DFT results

| formula | symmetry | system | theory | volume per atom [Å³/atom] | observed |
|---|---|---|---|---|---|
| ordered Zr₀.₂₅Ti₀.₇₅O₂ | P2/m | -3% biaxial strain in the (010) plane | r2SCAN meta-GGA | 10.6 | - |
| NbN | P6₃mc | - | PET-OMat-S (machine-learned potential) | 13.4 | NbN (Fm-3m): volume 10.57 Å³/atom (diffraction) |
| BiGaO₃ | C2/m | +1.6% uniaxial strain along [001] | PET-OMat-S (machine-learned potential) | 13.9 | - |
| ordered Ta₀.₃₇₅Nb₀.₆₂₅N | P3m1 | +1.5% biaxial strain in the (0001) plane | r2SCAN meta-GGA | 11.1 | - |
| α-Ti | P6₃/mmc | - | SevenNet-0 (machine-learned potential) | 17.4 | volume 17.66 Å³/atom (diffraction) |
| CaMg₁₄Nb | P6̄m2 | -1.6% biaxial strain in the (0001) plane | PET-OMat-S (machine-learned potential) | 22.5 | - |
| β-Si₃N₄ | - | - | DFT (PBEsol) | 10.4 | volume 10.39 Å³/atom (200 K, diffraction) |
| spinel HgCr₂S₄ | - | -1% uniaxial strain along [110] | PET-OMat-S (machine-learned potential) | 19.7 | - |
| ordered Sn₁.₅Ge₀.₅C | P6₃mc | -2.25% biaxial strain in the (0001) plane | revTPSS | 19.6 | - |
| Al₂Se₃ | R3 | +1.5% biaxial strain in the (0001) plane | SevenNet-0 (machine-learned potential) | 26.1 | unstrained Al2Se3 (Cc): volume 24.63 Å³/atom (diffraction) |
| BeBr₂ | Ibam | - | r²SCAN+D4 | 26.8 | volume 26.77 Å³/atom (diffraction) |
| Si3C2Ge | Imm2 | -4.5% biaxial strain in the (001) plane | PET-OMat-S (machine-learned potential) | 12.6 | - |